GGA-PBEsol gives KBiHf2O6 (space group P4/mmm) a density of 8.584 g/cm³, a mean distance to the nearest neighbour of 2.196 Å, a lattice constant a of 4.073 Å, a lattice constant c of 8.174 Å and a mean distance from the Bi site to its 12 nearest neighbours of 2.769 Å.
PBE+U predicts that Na2Li4Cr2O7 (space group #5) has a largest spin moment on one atom of 2.180 μB.
HSE06@PBE predicts that Sr2SBr2 (space group #72) (lattice parameters set to Sr2SI2 values) has a computed smallest direct gap of 3.624 eV.
GGA-PBEsol predicts that KLiTa2O6 (space group #146) (biaxially strained by +1.5% in the (0001) plane) has a volume of 13 Å³/atom.
PW91 gives VSn2 (space group #181) ([0001] axis strained uniaxially by +3.6%) a magnetic moment of 0.2 μB/atom.
PET-OMat-S (machine-learned potential) gives ReMoO6 (space group #123) an elastic constant C44 of 90.68 GPa.
GGA-PBE gives Ca2ScNbO6 (space group P4/mmm) a lowest optical phonon at the zone centre (negative if imaginary) of -187.9 cm⁻¹.
GGA-PBEsol predicts that Hf2ZrSnO8 (space group #1) ([001] axis strained uniaxially by +1.6%) has an electron effective mass of 1.36 m_e.
optB88-vdW predicts that Ti3TaSi4 (space group #47) ([001] axis strained uniaxially by -3.6%) has a density of states within about 0.2 eV of the Fermi level of 0.582 states/eV per atom.
MACE-MPA-0 (machine-learned potential) predicts that NbW2 (space group #69) (biaxially strained by +2.4% in the (001) plane) has a volume of 17 Å³/atom.
When KMgP (P4/nmm) is measured, a = 4.446, c = 7.544 Å. r²SCAN predicts that KMgP (space group #129) has a density of 2.101 g/cm³, a mean distance to the nearest neighbour of 2.885 Å, a lattice constant a of 4.442 Å, a lattice constant c of 7.562 Å and a mean distance from the P site to its 4 nearest neighbours of 2.623 Å.
r²SCAN predicts that Mg4PbP2Sb2 (space group P4/mmm) (on the lattice of Mg4PbP2As2) has a density of states within about 0.2 eV of the Fermi level of 0.518 states/eV per atom.
PET-OMat-S (machine-learned potential) gives RuCoNi2Si8 (space group P2/m) a shear modulus (Hill average) of 39.65 GPa and a Young's modulus (Hill average) of 109.9 GPa.
WC predicts that T2-V5B2Si ([100] axis strained uniaxially by +1.2%) has a density of states within about 0.4 eV of the Fermi level of 0.484 states/eV per atom.
r²SCAN gives GeScSbSe4 (space group I-4m2) (+2.4% uniaxial strain along [001], other dimensions held) (remark: doubtful: the gap is so narrow that the bands may be crossed or inverted) a computed band gap of 0.1 eV.
r²SCAN gives WBC (space group P-6m2) a computed band gap of 0.0 eV.